| formula | symmetry | functional | result | experiment |
|---|---|---|---|---|
| Ge$_6$Ho$_2$Pd | No. 38 | r2SCAN | Ho 5d PDOS per atom integrated over occupied states 2.2; centroid of the occupied Ho 5d PDOS (E$_F$ = 0) -2.88 eV; Pd 4d PDOS per atom integrated over occupied states 9.2; centroid of the occupied Pd 4d PDOS (E$_F$ = 0) -4.38 eV; Ge 4s PDOS per atom integrated over occupied states 1.4; centroid of the occupied Ge 4s PDOS (E$_F$ = 0) -8.76 eV | - |
| Au$_2$MgPd$_8$ | No. 12 | r2SCAN | d$_{NN}$(Pd–Pd) 2.75 angstrom; nearest-neighbour bond length d(Mg–Pd) 2.76 angstrom; nearest-neighbour bond length d(Pd–Au) 2.79 angstrom | - |
| Mg$_2$O$_4$Ru | No. 91 | HSE06 | computed bandgap 1.12 eV | - |
| Br$_2$CuLi | No. 122 | r2SCAN | nearest-neighbour bond length d(Cu–Br) 2.46 angstrom; nearest-neighbour bond length d(Li–Br) 2.52 angstrom | - |
| Fe$_3$Mn$_2$O$_{24}$P$_6$W | No. 146 | r2SCAN+U | tungsten electric field gradient (V$_{zz}$) -34.4 ×10²¹ V/m²; η of the EFG at W 0.00 | - |
| CNV$_4$Zn$_2$ | No. 164 | r2SCAN | computed bandgap 0.00 eV | - |
| AlGaSe$_2$ | No. 15 | r2SCAN+rVV10 | E$_{hull}$ 147 meV/atom; cohesive energy of the solid 3.69 eV/atom; calculated density 4.01 g cm⁻³ | - |
| Ni3Si | Pmmn | r2SCAN | L* value 81; a* 0.00; CIELAB yellow-blue coordinate b* 5; chroma C* 5 | - |
| Fr$_2$PaPo$_3$ | No. 12 | r2SCAN+rVV10 | E$_{hull}$ 0.0 meV/atom; calculated density 7.45 g cm⁻³; E$_{form}$ (SOC) -0.883 eV/atom | - |
| Y3Pd7P4 | C2/m | r2SCAN | V/N 16.6 Å³ per atom | - |
| Ag$_4$BaCa$_2$ | No. 71 | r2SCAN | imaginary part of the interband dielectric function at 3 eV 3.2; imaginary part of the interband dielectric function at 5 eV 3.5 | - |
| Cl$_8$KLiY$_2$ | No. 10 | r2SCAN+rVV10 shifted to the HSE06 gap | refractive index n at 35° from [100] (λ = 589 nm) 1.68; index of refraction for b-polarized light (589 nm) 1.74; refractive index (589 nm, 39° from c) 1.76 | - |
| CHf$_3$P | No. 63 | r2SCAN | carbon electric field gradient (V$_{zz}$) -0.57 ×10²¹ V/m²; η of the EFG at C 0.37; phosphorus electric field gradient (V$_{zz}$) -3.18 ×10²¹ V/m²; η of the EFG at P 0.42 | - |
| Hf2CuGa | Amm2 | r2SCAN | spectral width of the indefinite-permittivity range 0.00 eV; mean imaginary part of the interband dielectric function from 800 to 2500 nm 30 | - |
| zinc aluminate spinel | No. 227 | r2SCAN | pressure derivative of the band gap 36.2 meV/GPa; computed slope of E$_g$ versus the natural logarithm of volume -7.70 eV; computed rate of change of the minimum vertical gap with the natural logarithm of volume -7.70 eV; modulus of hydrostatic compression 213 GPa | bulk modulus = 201.7 GPa (normal spinel, high-pressure powder X-ray diffraction) |
| Co$_2$Cr$_3$KS$_8$ | No. 12 | r2SCAN shifted to the HSE06 gap | n(0) 3.20; high-frequency dielectric constant 10.2; refractive index at 589 nm 4.59; static electronic birefringence 0.312; birefringence at 589 nm 1.545; optical absorption edge at 1 μm⁻¹ (direct transitions only) 1.99 eV | - |
| cobalt(II) antimonate (CoSb$_2$O$_6$) | No. 136 | r2SCAN+U | average Bader volume per Co atom 8.9 Å³; average Bader volume per Sb atom 9.0 Å³; average Bader volume per O atom 12.5 Å³ | - |
| AgCdInSe$_3$ | No. 8 | r2SCAN+rVV10 shifted to the HSE06 gap | n(0) 2.72; high-frequency dielectric constant 7.38; refractive index at 589 nm 2.74; static electronic birefringence 0.068; birefringence at 589 nm 0.330; optical absorption edge at 1 μm⁻¹ (direct transitions only) 0.77 eV | - |
| Ba2Pd6InP | R-3m | r2SCAN | Ba-5d N(E$_F$) per eV per Ba atom 0.069; Pd-4d N(E$_F$) per eV per Pd atom 0.11; In-5s N(E$_F$) per eV per In atom 0.001; In-5p N(E$_F$) per eV per In atom 0.056; P-3p N(E$_F$) per eV per P atom 0.20 | - |
| H$_7$LiMg$_2$Ru | No. 194 | r2SCAN shifted to the HSE06 gap | n(0) 1.98; high-frequency dielectric constant 3.93; refractive index at 589 nm 2.03; static electronic birefringence 0.095; birefringence at 589 nm 0.106; Abbe's number 31 | - |
| Li2BaTiSe4 | I-42m | r2SCAN+rVV10 | energy separation between the two highest valence bands 0.40 eV | - |
| Sr2Pt4Sn3Si | P-4m2 | r2SCAN | Sr-4d N(E$_F$) per eV per Sr atom 0.39; Pt-5d N(E$_F$) per eV per Pt atom 0.27; Sn-5s N(E$_F$) per eV per Sn atom 0.047; Sn-5p N(E$_F$) per eV per Sn atom 0.44; Si-3p N(E$_F$) per eV per Si atom 0.36 | - |
| NaSn(C$_2$O$_4$)F·H$_2$O | No. 2 | r2SCAN+rVV10 | electron density-of-states effective mass 6.4 m0; effective density of states in the conduction band at 300 K 4.1e+20 per cm³; ΔE to next CB 0.20 eV; effective mass of a hole (m*$_h$) 2.3 m0; m*$_{DOS}$,h 2.8 m0; effective density of states in the valence band at 300 K 1.2e+20 per cm³ | - |
| Al$_2$Li$_2$N$_8$OSr$_4$Ta$_2$ | No. 14 | r2SCAN + spin-orbit coupling | VB spin splitting 0.00 meV; spin-splitting parameter α of the valence band 0.00 eV Å; conduction-electron spin splitting 0.00 meV; spin-splitting strength α in the conduction band 0.00 eV Å | - |